With BLYP, we obtain for tetragonal HfWO₄ (P4/mmm) (remark: without LO-TO splitting) a highest zone-center phonon of 615 cm-1.
With GGA-PBE, we obtain for AgAlTe2 (I-42d) (+1.5% biaxial strain in the (001) plane) a hole mass (harmonic mean over directions) of 0.246 m_e, an energy relative to the unstrained cell of 1.945 meV/atom and a mean in-plane stress, positive in tension of 0.655 GPa.
With r²SCAN, we obtain for Pb3STe2 (I4/mmm) (+0.8% biaxial strain in the (001) plane) a lattice constant a of 4.550 Å, a lattice constant c of 19.00 Å, a density of 7.675 g/cm³, a mean distance to the nearest neighbour of 3.077 Å, a shortest distance from S to its first shell of neighbours of 2.952 Å and a longest distance from S to its first shell of neighbours of 3.217 Å.
With PBE+D3(BJ), we obtain for monoclinic NbPtS₂Se₂ (P2/m) a mean distance from the Nb site to its 6 nearest neighbours of 2.516 Å.
Calculations on trigonal Hf₂GeO₆ (P3̄m1) with GGA-PBEsol yield a static dielectric constant of 48.
With r²SCAN, we obtain for tetragonal SrPbHf₂O₆ (P4/mmm) a density of 8.931 g/cm³, a mean distance to the nearest neighbour of 2.222 Å, a lattice constant a of 4.111 Å, a lattice constant c of 8.226 Å and a mean distance from the Hf site to its 6 nearest neighbours of 2.056 Å.
Calculations on rutile-type zinc(II) fluoride with GGA-PBE (remark: doubtful) yield a volume of 12 Å³/atom. Experimentally, it has a volume of 11.55 Å³/atom (diffraction).
Calculations on trigonal Sc₃B₅N₈ (P3m1) with r2SCAN+SOC (remark: doubtful: it includes the strain energy of another functional's geometry) yield a formation energy of -0.4 eV/atom.